K4AuCuAs2 in C2/m was studied in rev-vdW-DF2, where its theoretical largest energy gap near the Fermi level equals 1.002 eV and its theoretical energy separation between the highest filled and lowest empty states equals 1.002 eV.
Within revM06, NaO2Cl in C2/c is found to have a theoretical largest energy gap near the Fermi level of 6.505 eV and a theoretical energy separation between the highest filled and lowest empty states of 6.505 eV.
Within LDA, a neutral Li interstitial defect in Ga5Al2P7 in R3m (42-atom host supercell) is found to have a theoretical largest energy gap near the Fermi level of 1.213 eV and a theoretical energy separation between the highest filled and lowest empty states of 0.000 eV.
A neutral Si vacancy (site 2 of 2) in SiO2 in Pmma (36-atom cell) was studied in HSE06, where its theoretical largest energy gap near the Fermi level equals 3.052 eV, its theoretical energy separation between the highest filled and lowest empty states equals 2.997 eV, its M_tot per cell equals 4 Bohr magnetons and its maximum atom-resolved spin moment equals 0.757 Bohr magnetons. In the lab, undoped SiO2 (amorphous, fused silica) shows a band gap of 9.0 eV (298 K).
Sr2HfPtO6 in C2/m was studied in HSE06, where its theoretical largest energy gap near the Fermi level equals 3.489 eV and its theoretical energy separation between the highest filled and lowest empty states equals 3.489 eV.
A neutral Sn vacancy defect in BaAlSnH in P3m1 (36-atom host supercell) was studied in mBJ, where its theoretical largest energy gap near the Fermi level equals 0.322 eV and its theoretical energy separation between the highest filled and lowest empty states equals 0.000 eV.
A neutral Te vacancy (next to 4 Zn) in MgZn6Se5Te2 in R3m (42-atom cell) was studied in HSE06, where its theoretical largest energy gap near the Fermi level equals 1.145 eV and its theoretical energy separation between the highest filled and lowest empty states equals 1.145 eV.
A Pd dopant on a Cu site in stannite Cu2CdSiTe4 (substitution level 1/8) was studied in HSE06, where its theoretical largest energy gap near the Fermi level equals 0.907 eV and its theoretical energy separation between the highest filled and lowest empty states equals 0.000 eV.
A Nb dopant on a Ti site in MgZrTiO5 in Cmc21 (substitution level 1/6) was studied in BEEF-vdW, where its theoretical largest energy gap near the Fermi level equals 3.308 eV and its theoretical energy separation between the highest filled and lowest empty states equals 0.000 eV.
A Sn dopant on a Sb site in B5As3Sb2 in C2 (substitution level 1/6) was studied in LDA, where its theoretical largest energy gap near the Fermi level equals 0.972 eV and its theoretical energy separation between the highest filled and lowest empty states equals 0.000 eV.
Ni substituting for P (site 2 of 2) in CdP2 in Pna21 (1 in 16) was studied in TM (remark: doubtful), where its theoretical largest energy gap near the Fermi level equals 0.257 eV. In the lab, undoped CdP2 (P43212) shows a band gap of 2.06 eV (single crystal, 300 K).
A Hf dopant on a Lu site in YLu2TaO7 in Cmcm (substitution level 1/8) was studied in CAM-B3LYP (remark: doubtful), where its theoretical largest energy gap near the Fermi level equals 4.449 eV.
A neutral Al-on-In antisite in In3GaAl2N6 in R3 (24-atom cell) was studied in HISS, where its theoretical largest energy gap near the Fermi level equals 2.824 eV and its theoretical energy separation between the highest filled and lowest empty states equals 2.824 eV.
Within HSE06, a Sb dopant on a Cd site in wurtz-stannite Cu2CdSiS4 (substitution level 1/4) is found to have a theoretical largest energy gap near the Fermi level of 1.136 eV, a theoretical energy separation between the highest filled and lowest empty states of 1.136 eV, a M_tot per cell of 1 Bohr magnetons and a maximum atom-resolved spin moment of 0.324 Bohr magnetons. Experiment gives undoped Cu2CdSiS4 (orthorhombic, Pmn21) a band gap of 2.45 eV.
Within HSE06, a Sb dopant on a S site (next to 2 Be) in BeHgZnS3 in Imm2 (substitution level 1/15) is found to have a theoretical largest energy gap near the Fermi level of 0.829 eV, a theoretical energy separation between the highest filled and lowest empty states of 0.746 eV, a M_tot per cell of 1 Bohr magnetons and a maximum atom-resolved spin moment of 0.179 Bohr magnetons.
Within GW (G0W0 from HSE06), Sb substituting for Bi in CaBi2O4 in C2/m (1 in 8) is found to have a theoretical largest energy gap near the Fermi level of 3.214 eV and a theoretical energy separation between the highest filled and lowest empty states of 3.214 eV.
In substituting for Mg in MgZnS2 in P-4m2 (1 in 8) was studied in HISS, where its theoretical largest energy gap near the Fermi level equals 3.027 eV, its theoretical energy separation between the highest filled and lowest empty states equals 0.547 eV, its M_tot per cell equals 1 Bohr magnetons and its maximum atom-resolved spin moment equals 0.266 Bohr magnetons.
A neutral Se vacancy defect (site 4 of 4) in In8Te3Se4S in P3m1 (48-atom host supercell) was studied in HISS+SOC, where its theoretical largest energy gap near the Fermi level equals 0.724 eV and its theoretical energy separation between the highest filled and lowest empty states equals 0.724 eV.
Within PBEsol, a neutral Al vacancy defect (site 5 of 7) in Al7P3As4 in R3m (42-atom host supercell) (remark: doubtful: the moment doesn't fit the electron count, so bands are partly filled on this k-mesh) is found to have a theoretical largest energy gap near the Fermi level of 0.539 eV and a theoretical energy separation between the highest filled and lowest empty states of 0.000 eV.
Within TM, a Ti dopant on an In site in tetragonal AgInSe2 (substitution level 1/8) is found to have a theoretical largest energy gap near the Fermi level of 0.495 eV and a theoretical energy separation between the highest filled and lowest empty states of 0.000 eV. Experimentally, undoped AgInSe2 (chalcopyrite, I-42d) has a band gap of 1.2 eV (298 K).
Within LDA, a neutral S vacancy defect (site 1 of 4) in ordered Cd0.25Zn0.75S in Cm (32-atom host supercell) is found to have a theoretical largest energy gap near the Fermi level of 1.399 eV and a theoretical energy separation between the highest filled and lowest empty states of 1.399 eV. Experimentally, Cd0.25Zn0.75S (alloy, P63mc) has a band gap of 3.2 eV (film, optical absorption).
A Cd dopant on a Zn site in ilmenite-type ZnTiO3 (substitution level 1/8) was studied in HISS, where its theoretical largest energy gap near the Fermi level equals 5.644 eV and its theoretical energy separation between the highest filled and lowest empty states equals 5.644 eV. Experiment gives undoped ZnTiO3 (R-3) a band gap of 3.1 eV.
SrTe2 in Pnma was studied in HSE06, where its theoretical largest energy gap near the Fermi level equals 0.935 eV and its theoretical energy separation between the highest filled and lowest empty states equals 0.935 eV.
ordered In0.6Ga0.4P in Imm2 was studied in LDA, where its theoretical largest energy gap near the Fermi level equals 0.672 eV and its theoretical energy separation between the highest filled and lowest empty states equals 0.672 eV.